HgTe (F-43m): calculated and measured properties

C12
- measured: 36.6 GPa (zinc blende, 300 K)
- calculated, LDA: 41.8 GPa
- calculated, PBE0: 35.2 GPa
- calculated, PBE: 29.61 GPa
- calculated, r²SCAN+rVV10: 38.4 GPa
- calculated, HSE06: 34.5 GPa
- calculated, BLYP: 21.8 GPa
- calculated, LAK: 28.9 GPa
- calculated, MACE-MPA-0 (machine-learned potential): 32.47 GPa
- calculated, PBEsol: 36.78 GPa
- calculated, B3LYP: 27.7 GPa
- calculated, r²SCAN+D3: 37.6 GPa
- calculated, r²SCAN+D4: 36.9 GPa
- calculated, r2SCAN: 34.92 GPa
- calculated, revPBE: 24.9 GPa

Poisson's ratio
- measured: 0.344 (isotropic average of measured elastic constants)
- measured: 0.35 (290 K, Hill average from single-crystal stiffnesses)
- calculated, PBEsol: 0.349
- calculated, OFR2: 0.358
- calculated, PET-OMAD-S (machine-learned potential): 0.392
- calculated, HSE06+D3: 0.359
- calculated, PET-MAD-S 1.6 (machine-learned potential): 0.391
- calculated, HSE06: 0.329
- calculated, SevenNet-0+D3(BJ) (machine-learned potential): 0.422
- calculated, BEEF-vdW: 0.333
- calculated, PBE+D3: 0.359
- calculated, PBE: 0.332
- calculated, LDA: 0.356
- calculated, r²SCAN+D3(BJ): 0.355
- calculated, PBE0: 0.331
- calculated, r2SCAN: 0.347

Debye temperature
- measured: 147.5 K (calorimetric, limit T to 0 K)
- measured: 144 K (sphalerite, 0 K)
- measured: 142 K (sphalerite, 0 K)
- measured: 141 K (from elastic constants, from ultrasonic elastic constants)
- calculated, PET-OMAD-S (machine-learned potential): 108.6 K
- calculated, PET-MAD-S 1.6+D3(BJ) (machine-learned potential): 107.8 K
- calculated, PBE+D3(BJ): 137.1 K
- calculated, Stillinger-Weber (force field): 138.3 K
- calculated, revPBE+D3(BJ): 120.7 K
- calculated, SevenNet-0+D3(BJ) (machine-learned potential): 94.51 K
- calculated, CHGNet 0.3.0 (machine-learned potential): 24.8 K
- calculated, PBEsol: 137.4 K
- calculated, LDA: 140.5 K
- calculated, MACE-MPA-0 (machine-learned potential): 140.8 K
- calculated, WC: 135.8 K
- calculated, r²SCAN+D3(BJ): 135.3 K
- calculated, r2SCAN: 135.9 K
- calculated, PBE: 131.4 K

C11
- measured: 53.86 GPa (single crystal, 290 K, ultrasonic)
- measured: 54.8 GPa (zincblende, 290 K)
- measured: 54.1 GPa (300 K)
- calculated, HSE06+D3: 58.9 GPa
- calculated, PBEsol: 52.56 GPa
- calculated, CHGNet 0.3.0 (machine-learned potential): 25.75 GPa
- calculated, r2SCAN: 50.2 GPa
- calculated, PBE: 44 GPa
- calculated, PBE0: 53.6 GPa
- calculated, SevenNet-l3i5 (machine-learned potential): 42.1 GPa
- calculated, SevenNet-0 (machine-learned potential): 39.1 GPa
- calculated, PET-OMat-S+D3(BJ) (machine-learned potential): 52.9 GPa
- calculated, HSE06: 52.6 GPa
- calculated, PET-OMat-S (machine-learned potential): 50.36 GPa
- calculated, r²SCAN+D3(BJ): 52.31 GPa
- calculated, MS2: 53.3 GPa
- calculated, WC: 52.16 GPa

Longitudinal speed of sound
- measured: 2.76 km/s (298 K)
- calculated, r2SCAN: 2.756 km/s
- calculated, PET-OMat-S (machine-learned potential): 2.84 km/s
- calculated, PBEsol: 2.781 km/s
- calculated, SevenNet-0+D3(BJ) (machine-learned potential): 2.494 km/s
- calculated, AM05: 2.736 km/s
- calculated, r²SCAN+D3(BJ): 2.784 km/s
- calculated, PET-MAD-S 1.6 (machine-learned potential): 2.548 km/s
- calculated, PBE: 2.642 km/s
- calculated, revPBE+D3(BJ): 2.662 km/s
- calculated, LDA: 2.868 km/s
- calculated, PET-OMat-S+D3(BJ) (machine-learned potential): 2.84 km/s
- calculated, SevenNet-l3i5 (machine-learned potential): 2.588 km/s
- calculated, PET-MAD-S 1.6+D3(BJ) (machine-learned potential): 2.582 km/s
- calculated, CHGNet 0.3.0 (machine-learned potential): 1.866 km/s

Formation energy
- measured: -7.6 kcal/mol, or -0.165 eV/atom (formation enthalpy, 298 K)
- measured: -32.2 kJ/mol, or -0.167 eV/atom (formation enthalpy, cubic, 298 K)
- calculated, LAK: -0.031 eV/atom
- calculated, r²SCAN, corrected for spin-orbit coupling: -0.22 eV/atom
- calculated, rVV10: -0.058 eV/atom
- calculated, PBE: -0.175 eV/atom
- calculated, PBEsol: -0.145 eV/atom
- calculated, PBE0: -0.29 eV/atom
- calculated, B3LYP: -0.157 eV/atom
- calculated, HSE06+D3: -0.195 eV/atom
- calculated, LDA: -0.128 eV/atom
- calculated, HSE06: -0.285 eV/atom
- calculated, r²SCAN+rVV10: -0.161 eV/atom
- calculated, AM05: -0.188 eV/atom
- calculated, vdW-DF2: 0.038 eV/atom
- calculated, PET-OMAD-S (machine-learned potential): -0.134 eV/atom